Simulation summary

1. rhombohedral MgTi4O8 (No. 166), biaxially strained by -0.8% in the (0001) plane: DFT-PBEsol density of states within about 0.4 eV of the Fermi level 0.336 states/eV per atom, energy relative to the unstrained cell 1.694 meV/atom, mean in-plane stress, positive in tension -2.743 GPa
2. trigonal Mo3ReS5Se3 (No. 156), +2.4% uniaxial deformation along [11-20], cell otherwise fixed: r2SCAN+D3(BJ) mean distance to the nearest neighbour 2.436 Å, shortest distance from Re to its first shell of neighbours 2.367 Å, longest distance from Re to its first shell of neighbours 2.529 Å
3. cuprite (Cu2O), biaxially strained by +1.6% in the (001) plane: CHGNet 0.3.0 (machine-learned potential) volume 13.1 Å³/atom; vs expt.: unstrained Cu2O (Pn-3m): volume = 12.96 Å³/atom (diffraction)
4. trigonal ScAl5N6 (No. 156): DFT (LDA) computed band gap 2.93 eV
5. rhombohedral Li2MnV3O8 (No. 160), at 2 GPa, starting from the R3 structure: MACE-MPA-0 (machine-learned potential) enthalpy relative to the R3m structure 0.00 meV/atom
6. LiCrS2 (C2/m): DFT-PBE net moment 0.00 μB/atom
7. monoclinic ZrTiN2O (No. 9), biaxially strained by -3% in the (001) plane: DFT-PBE computed band gap 1.71 eV
8. HfTeSe (P3m1): optB88-vdW volume 28.5 Å³/atom
9. trigonal ScIn2N3 (No. 156): DFT-r2SCAN (remark: doubtful: it includes the strain energy of another functional's geometry) energy of formation -0.67 eV/atom
10. cubic ZnCdCo4O8 (No. 216): CHGNet 0.3.0 (machine-learned potential) volume 10.4 Å³/atom
11. CuSn3O4, sheet: DFT-PBEsol (remark: doubtful) work function 4.85 eV
12. tetragonal Pb2TiHfO6 (No. 123), external pressure of 2 GPa: DFT-r2SCAN hole mass (harmonic mean over directions) 0.460 m_e
13. Al3GaP4 (P-43m), +0.8% biaxial strain in the (111) plane: GFN1-xTB (tight binding) volume 21.9 Å³/atom
14. alpha-Mg, under biaxial strain of -2.4% in the (11-20) plane, other dimensions fixed: vdW-DF-cx (remark: doubtful) density of states within about 0.2 eV of the Fermi level 0.358 states/eV per atom
15. orthorhombic TaIrS4 (No. 31), biaxially strained by -0.8% in the (001) plane: HSE06@PBE (remark: doubtful: the step to a band edge, which was taken from another method's bands, may not hold here) computed band gap 0.99 eV
16. stishovite (SiO2) (P42/mnm): DFT (LDA) computed band gap 5.04 eV; vs expt.: optical gap = 8.75 eV (single crystal, 290 K, optical absorption threshold)
17. Na5Sb5P6H2 (Cm), +1.5% shear strain between [100] and [010]: HSE06@PBE computed smallest direct gap 1.209 eV
18. orthorhombic CaCo2CO (No. 69): DFT-PBE density of states within about 0.2 eV of the Fermi level 0.479 states/eV per atom
19. KCoO2 (Cmme): DFT (LDA) net moment 0.00 μB/atom
20. In2GaAlN4 (Cm), +2% biaxial strain in the (001) plane: DFT-PBE volume 13.8 Å³/atom
21. rhombohedral CsAuC2N2 (No. 148): DFT-PBE computed smallest direct gap 3.766 eV
22. Pb2SSe, two-dimensional structure: LDA (VWN) (remark: doubtful) hole mass (harmonic mean over directions) 0.158 m_e
23. Ruddlesden–Popper Sr3V2O7 (No. 139), +2% uniaxial deformation along [001], cell otherwise fixed: PET-OMAD-S (machine-learned potential) energy relative to the unstrained cell 3.565 meV/atom, uniaxial stress, positive in tension 4.585 GPa
24. MoSSe (P-6m2), at 2 GPa: GW (G0W0 from PBE) computed smallest direct gap 1.457 eV
25. hcp Co (P63/mmc): DFT-r2SCAN net moment 1.74 μB/atom; vs expt.: saturation moment per atom = 1.716 μB (extrapolated to 0 K)
26. hexagonal Ti3Co3Ge2Si (No. 174), biaxially strained by +1.5% in the (10-10) plane: DFT (LDA) density of states within about 0.2 eV of the Fermi level 0.799 states/eV per atom, largest spin moment on one atom 0.001 μB
27. cubic perovskite BaTiO3, +5.4% shear, axes [110] and [001]: HSE03 computed smallest direct gap 2.779 eV; vs expt.: unstrained BaTiO3 (Pm-3m): band gap = 3.41 eV (thermal gap from high-temperature equilibrium conductivity (above 600 C), conductivity minimum vs PO2)
28. rhombohedral Al2TeSe (No. 160): PBE+D3(BJ) hole mass (harmonic mean over directions) 0.328 m_e, shear modulus (Hill average) 17.06 GPa, Young's modulus (Hill average) 42.58 GPa, elastic constant C11 80.80 GPa, elastic constant C12 20.87 GPa
29. MnI2 (C2/m), -1.6% uniaxial strain along [010]: rev-vdW-DF2 longest distance from Mn to its first shell of neighbours 2.905 Å, mean transverse strain 0.392 %
30. orthorhombic FeCoNiSi6 (No. 44): DFT-PBEsol density 4.989 g/cm³, mean distance to the nearest neighbour 2.297 Å, lattice constant a 3.756 Å, lattice constant b 5.350 Å, lattice constant c 11.33 Å, mean distance from the Fe site to its 8 nearest neighbours 2.296 Å
31. In2GaAs3 (I-4m2), +1.5% biaxial strain in the (001) plane: DFT-PBEsol lattice constant a 4.267 Å, lattice constant c 17.59 Å, density 5.435 g/cm³, mean distance to the nearest neighbour 2.568 Å, shortest distance from As to its first shell of neighbours 2.508 Å, longest distance from As to its first shell of neighbours 2.634 Å
32. hexagonal Pt2Ge (No. 194): DFT (LDA) density of states within about 0.2 eV of the Fermi level 0.483 states/eV per atom